Calculated properties

| crystal | symmetry | experiment | theory | V/N [Å3/atom] |
|---|---|---|---|---|
| scandium oxyiodide | C2/m | - | r2SCAN+D4 | 22.6 |
| PdPtCuBe | P4/nmm | - | r²SCAN | 12.3 |
| Cs2GaBrF4 | P4/mmm | - | r2SCAN+rVV10 | 20.7 |
| vacancy-ordered double perovskite cesium hexaiodoplatinate | - | volume 40.73 Å³/atom (diffraction) | r²SCAN | 43.0 |
| AsO2 | Pnma | volume 13.63 Å³/atom (diffraction) | r²SCAN | 13.9 |
| GaSeCl | Pnnm | - | HSE06+D3 | 24.6 |
| Na3AuO | Pm-3m | - | r²SCAN | 18.7 |
| LiTi2Mo | Fm-3m | - | r²SCAN | 15.4 |